{"compound": "CuTa8", "space_group": "I4/mmm, #139", "method": "PBEsol", "remark": "without LO-TO splitting", "ω_max(Γ) [cm-1]": 170}
{"compound": "HfO2", "space_group": "Pca21, #29", "system": "uniaxially strained by +1% along [100]", "method": "r2SCAN", "remark": "without LO-TO splitting", "ω_max(Γ) [cm-1]": 740, "expt.": "unstrained HfO2 (P21/c): highest zone-centre phonon = 773 cm⁻¹ (Raman scattering)"}
{"compound": "InIrNiSc", "space_group": "F-43m, #216", "method": "PBEsol", "remark": "without LO-TO splitting", "ω_max(Γ) [cm-1]": 246}
{"compound": "AgInSb", "space_group": "P4/nmm, #129", "method": "PBEsol", "remark": "without LO-TO splitting", "ω_max(Γ) [cm-1]": 143}